Calculated properties

We ran DFT (r2SCAN) on a sheet of Pt4SeS7 (remark: doubtful) and found that its electron affinity is 4.7 eV.

When a sheet of WSeTe in Pnma (1 layer) is calculated with HSE06@PBE, the calculated band gap is 1.8 eV.

In the lab, undoped GaAs (ZnS type, F-43m) shows a band gap of 1.35 eV (298 K). When gallium-site manganese (MnGa) in gallium(III) arsenide in P3m1, #156 (on 1 of 18 sublattice sites) is calculated with HSE03 (remark: doubtful: the step to a band edge, which was taken from another method's bands, may not hold here), the calculated widest gap near the Fermi level is 0.472 eV and the calculated gap between filled and empty levels is 0.000 eV.

Experimentally, bulk GaPO4 (P3121) has a band gap of 7.1 eV. We ran PBE0@PBE on the gallium orthophosphate(1 0 0) surface in I4̄, #82 (9.9-Å-thick slab) and found that its calculated band gap is 5.9 eV.

When Sc₂O₂Se in I4/mmm, #139 is calculated with DFT-PBEsol, the shear modulus (Hill average) is 35.69 GPa, the Young's modulus (Hill average) is 96.24 GPa and the Poisson's ratio (Hill average) is 0.348.

We ran DFT-PBEsol on ordered Si₀.₅Ge₀.₅O₂ in C222₁, #20 and found that its electron effective mass is 0.52 m_e.

When ordered Ta₀.₂Nb₀.₈N in I4/m, #87 is calculated with DFT-PBEsol, the calculated band gap is 0.0 eV.

When the (100) surface of Sr2HfSnO6 in I4/m (11.5 Å film) is calculated with DFT-PBEsol, the calculated band gap is 2.6 eV.